Ra4S3O (C2/m)
functional: r²SCAN
remark: doubtful
electron effective mass m*: 0.61 m_e

cubic Hf3N4 (I-43d), -3% uniaxial strain along [110]
functional: HSE
mean atomic volume: 11 Å³/atom
measured: unstrained Hf3N4 (I-43d): volume 10.75 Å³/atom (diffraction)

Ga5P2As3 (C2)
functional: GFN1-xTB (tight binding)
remark: without LO-TO splitting
highest-frequency Γ mode without LO–TO splitting: 317 cm⁻¹

KBrCl2 (#166)
functional: DFT-LDA
mean atomic volume: 37 Å³/atom

CsRb4H5 (#166)
functional: optB88-vdW
minimum optical phonon frequency ω_min at the Γ point (imaginary modes negative): 27.40 cm⁻¹

Cu3Li (#221)
functional: r²SCAN
density of electronic states g(E) within roughly 0.2 eV on either side of the Fermi level: 0.331 states/eV per atom

FePdPt2 (P4/mmm), -1.5% uniaxial strain along [110]
functional: LAK
remark: doubtful
Fermi velocity averaged over the Fermi surface: 4.317 10⁵ m/s
DOS spin polarization near E_F: -53.24 %

CdTl2F4 (#139)
functional: EV93
electron effective mass m*: 0.59 m_e

NiSnP (F-43m)
functional: DFT-LDA
density of electronic states g(E) within roughly 0.2 eV on either side of the Fermi level: 0.630 states/eV per atom
Fermi velocity averaged over the Fermi surface: 5.291 10⁵ m/s

Mg2Cd4SeS3Te2 (P1)
functional: GGA-PBEsol
crystallographic density D_x: 4.661 g cm⁻³
mean nearest-neighbour (NN) spacing: 2.536 Å
unit-cell edge length a: 7.395 Å
unit-cell edge length b: 7.395 Å
lattice parameter c: 7.398 Å
mean bond length at the S site for 4-fold coordination: 2.521 Å

Nb2Zr2CO3 (#65), using the Zr2Nb2CN3 cell parameters
functional: GGA-PBEsol
density of electronic states g(E) within roughly 0.2 eV on either side of the Fermi level: 0.457 states/eV per atom

Pd3Zr (#139)
functional: GGA-PBEsol
second-order elastic constant C13: 156.1 GPa
second-order elastic constant C33: 271.5 GPa
second-order elastic constant C44: 103.1 GPa
ħω_p (directional average): 4.300 eV
basal-plane Drude plasma energy ħω_p: 4.207 eV
bare c-axis plasma frequency ω_p,c: 4.481 eV

MnFeCaP2 (#119)
functional: GGA-PBEsol
second-order elastic constant C33: 115.7 GPa
second-order elastic constant C44: 90.41 GPa
Poisson's ratio (Voigt–Reuss–Hill average): 0.176
polycrystalline longitudinal elastic wave velocity v_l: 6.595 km s⁻¹
speed of sound (shear waves, polycrystal): 4.135 km s⁻¹
Debye temperature from elastic constants: 560.9 K

AlZn2Nb (#123)
functional: GGA-PBEsol
remark: without LO-TO splitting
highest-frequency Γ mode without LO–TO splitting: 335 cm⁻¹

Ga5Al2PAs6 (R3m)
functional: PET-OMAD-S+D3(BJ) (machine-learned potential)
second-order elastic constant C44: 32.59 GPa
Poisson's ratio (Voigt–Reuss–Hill average): 0.278
theoretical Vickers hardness (H_v, empirical model): 5.713 GPa
polycrystalline longitudinal elastic wave velocity v_l: 5.050 km s⁻¹
speed of sound (shear waves, polycrystal): 2.800 km s⁻¹
Debye temperature from elastic constants: 332.9 K

NbLa2KO6 (#12), (010) biaxial strain, ε = +3%
functional: GGA-PBEsol
E_strain: 15.64 meV/atom
average in-plane stress (tensile positive): 4.973 GPa

FeRu3Ga12 (Amm2), +3.6% biaxial strain in the (001) plane
functional: LAK
calculated minimum direct band gap: 0.720 eV

AlMoV4 (#123)
functional: PBEsol+DMFT
maximum long-time d-shell magnetic moment in the paramagnetic phase: 0.273 μ_B
largest instantaneous d-electron local moment: 1.951 μ_B
quasiparticle mass enhancement factor m*/m_b: 1.267

Ga2Zr3Ta (#42)
functional: r²SCAN
crystallographic density D_x: 8.526 g cm⁻³
mean nearest-neighbour (NN) spacing: 2.765 Å
unit-cell edge length a: 5.317 Å
unit-cell edge length b: 9.243 Å
lattice parameter c: 9.418 Å
Ta-site bond length averaged over the 15 nearest neighbours: 3.204 Å

Al2GaIn3P6 (#156)
functional: SCAN0
calculated band gap: 2.6 eV

NbWSi4 (#129)
functional: PET-OMat-S (machine-learned potential)
isotropic shear modulus μ (Hill approximation): 136.0 GPa
Young's modulus (Voigt–Reuss–Hill average): 328.1 GPa
second-order elastic constant C11: 298.1 GPa
second-order elastic constant C12: 151.3 GPa
second-order elastic constant C13: 93.76 GPa
second-order elastic constant C33: 404.6 GPa

Pb3Zn2S5 (R-3m)
functional: GGA-PBEsol
remark: without LO-TO splitting
highest-frequency Γ mode without LO–TO splitting: 261 cm⁻¹

Al3NP2 (P63mc), at 2.5 GPa
functional: HSE
ΔV/V_0: -2.201 %

AgLi2PSeS3 (#8)
functional: GGA-PBEsol
polycrystalline longitudinal elastic wave velocity v_l: 4.143 km s⁻¹
speed of sound (shear waves, polycrystal): 1.978 km s⁻¹
Debye temperature from elastic constants: 243.7 K

BeHg3S2Se2 (Fmm2), +1% biaxial strain in the (001) plane
functional: GGA-PBEsol
minimum optical phonon frequency ω_min at the Γ point (imaginary modes negative): 24.53 cm⁻¹

AlYLi2Se2S2 (#5)
functional: GGA-PBEsol
heat of formation: -1.4 eV atom⁻¹

TiZr3P2Se4 (#6)
functional: HSE06+D3(BJ)
mean atomic volume: 20 Å³/atom

CdBe4Te5 (#119)
functional: GGA-PBEsol
remark: without LO-TO splitting
highest-frequency Γ mode without LO–TO splitting: 516 cm⁻¹

Hg3SnS4 (#215)
functional: HSE12
calculated band gap: 1.2 eV

MoTaV2Si4 (#25)
functional: DFT-LDA
density of electronic states g(E) within roughly 0.2 eV on either side of the Fermi level: 0.611 states/eV per atom

ZnMg3O4 (#121)
functional: r²SCAN
mean atomic volume: 12 Å³/atom

SO2 (#19)
functional: vdW-DF-C09
mean atomic volume: 15 Å³/atom
measured: SO2 (Aea2): volume 18.45 Å³/atom (143 K, diffraction)